Calculated properties

| Crystal | Symmetry | System | Method | Remark | Result | observed |
|---|---|---|---|---|---|---|
| CaMgSb | I4/mmm | - | DFT (PBEsol) | - | bulk modulus 46 GPa | - |
| monoclinic ordered BCl₁.₅I₁.₅ | Pm, No. 6 | - | SCAN | doubtful: it includes the strain energy of another functional's geometry | formation energy -0.68 eV/atom | - |
| monoclinic barium tin oxide (BaSn₂O₃) | C2/c, No. 15 | +0.75% shear, axes [001] and [010] | DFT (PBEsol) | - | energy relative to the unstrained cell 0.065 meV/atom; shear stress 0.140 GPa | - |
| tetragonal titanium zinc germanide (TiZn₂Ge) | P4/mmm, No. 123 | - | DFT (PBEsol) | - | lowest optical phonon at the zone centre (negative if imaginary) 142.2 cm⁻¹; resistivity from phonons at 300 K (in the basal plane) 8.656 μΩ cm; resistivity from phonons at 300 K (along c) 11.62 μΩ cm; electron-phonon coupling constant λ 0.208; electrons' mean free path at 300 K 14.73 nm | - |
| orthorhombic Sc₂ZrGa intermetallic | Pmm2, No. 25 | - | hybrid DFT (HSE06) | - | density of states within about 0.2 eV of the Fermi level 0.519 states/eV per atom; mean Fermi velocity 3.374 10⁵ m/s | - |
| orthorhombic ordered InP₀.₂₅As₀.₇₅ | Amm2, No. 38 | - | DFT (r2SCAN) | - | calculated smallest direct gap 0.279 eV | - |
| cubic calcium indium oxide (CaIn₂O₄) | Fd3̄m, No. 227 | biaxial ε∥ = -2.4%, (001) plane | hybrid DFT (HSE06) | - | calculated smallest direct gap 3.573 eV; energy relative to the unstrained cell 6.580 meV/atom; mean in-plane stress, positive in tension -3.157 GPa | unstrained CaIn2O4 (orthorhombic, Pnma): band gap = 3.88 eV (powder, diffuse reflectance) |
| tetragonal MnCoAl intermetallic | P4/nmm, No. 129 | - | PET-OMat-S (machine-learned potential) | - | volume 11.6 Å³/atom | - |
| YWO4 | Cmmm | -1% biaxial strain in the (001) plane | DFT (r2SCAN) | - | lowest optical phonon at the zone centre (negative if imaginary) -43.15 cm⁻¹ | - |
| AlSiTe3 | C2/m | +1% biaxial strain in the (001) plane | GW (G0W0@HSE06) | - | calculated band gap 1.91 eV | - |
| rhombohedral indium gallium aluminum arsenide (In₂Ga₂Al₃As₇) | R3m, No. 160 | - | r2SCAN+rVV10 | doubtful: it includes the strain energy of another functional's geometry | formation energy -0.46 eV/atom | - |
| trigonal VBaPO₆ | P312, No. 149 | at the lattice parameters of BaVAsO₆ | evGW0@PBEsol | - | calculated band gap 3.62 eV | - |
| tetragonal Ti₄MoPd intermetallic | P4/mmm, No. 123 | - | AM05 | - | formation energy -0.25 eV/atom | - |
| cubic Ir₃In intermetallic | Pm3̄m, No. 221 | - | optB86b-vdW | doubtful | mean Fermi velocity 3.162 10⁵ m/s | - |
| tetragonal MgPtCu₂ intermetallic | P4/mmm, No. 123 | - | DFT (r2SCAN) | - | lattice constant a 3.768 Å; lattice constant c 3.816 Å; density 10.62 g/cm³; mean distance to the nearest neighbour 2.664 Å; mean distance from Pt to its 12 nearest neighbours 2.676 Å | - |
| tetragonal RuAu intermetallic | P4/nmm, No. 129 | at the lattice parameters of NiAu | PET-OMat-S (machine-learned potential) | without LO-TO splitting | highest zone-center phonon 290 cm-1 | - |